Computed values

Calculations on InScYN₃ (No. 107) (-2% isotropic strain within the (100) plane) with PBE yield an atomic volume of 12.8 Å³ per atom.
With SevenNet-l3i5 (machine-learned potential), we obtain for marcasite-type RuP2 (Pnnm) (at 8 GPa) an atomic volume of 14.2 Å³ per atom. When RuP2 (Pnnm) at ambient pressure is measured, the volume is 14.42 Å³/atom (diffraction).
Calculations on NbAlPb₂O₆ (No. 123) with MACE-MPA-0 (machine-learned potential) yield an atomic volume of 12.8 Å³ per atom.
Calculations on TaTi (No. 65) (+1% isotropic strain within the (010) plane) with r2SCAN yield an atomic volume of 17.7 Å³ per atom.
Calculations on Rb4SnS4 (P-43m) with LDA yield an atomic volume of 30.9 Å³ per atom. As measured, Rb4SnS4 (P-43n) has a volume of 33.81 Å³/atom (294 K, diffraction).
With MACE-MPA-0+D3(BJ) (machine-learned potential), we obtain for TiHfSr₂O₆ (No. 38) (-0.8% isotropic strain within the (001) plane) an atomic volume of 13.0 Å³ per atom.
Calculations on Nb₄NaO₅F (No. 123) (-2% isotropic strain within the (001) plane) with PBEsol yield an atomic volume of 12.4 Å³ per atom.
With PET-MAD-S 1.6 (machine-learned potential), we obtain for MoWN (No. 109) (+2% strain applied along the [110] axis) an atomic volume of 12.1 Å³ per atom.
With PET-MAD-S 1.6 (machine-learned potential), we obtain for GaInBi₂O₆ (No. 187) (under 6 GPa) an atomic volume of 13.8 Å³ per atom.
With PBEsol, we obtain for TaTiSi₄ (No. 38) an atomic volume of 14.3 Å³ per atom.
With MACE-MPA-0 (machine-learned potential), we obtain for Al₅Nb (No. 167) an atomic volume of 15.9 Å³ per atom.
Calculations on CuZn2As2O8 (P-1) (+0.75% biaxial strain in the (010) plane) with MACE-MPA-0 (machine-learned potential) yield an atomic volume of 12.9 Å³ per atom. In the lab, unstrained CuZn2As2O8 (P-1) shows a volume of 12.04 Å³/atom (diffraction).
With PET-MAD-S 1.6 (machine-learned potential), we obtain for Si₂CGe (No. 160) an atomic volume of 15.1 Å³ per atom.
Calculations on Al₄Cu₃LiO₈ (No. 5) (-1% isotropic strain within the (010) plane) with rigid-ion Morse (force field) yield an atomic volume of 9.6 Å³ per atom.
Calculations on RhHf₂ (No. 140) with BLYP yield an atomic volume of 20.3 Å³ per atom.
Calculations on HfSi2 (I4/mmm) with SCAN yield an atomic volume of 15.7 Å³ per atom. Measurements on HfSi2 (Cmcm) find a volume of 16.23 Å³/atom (diffraction).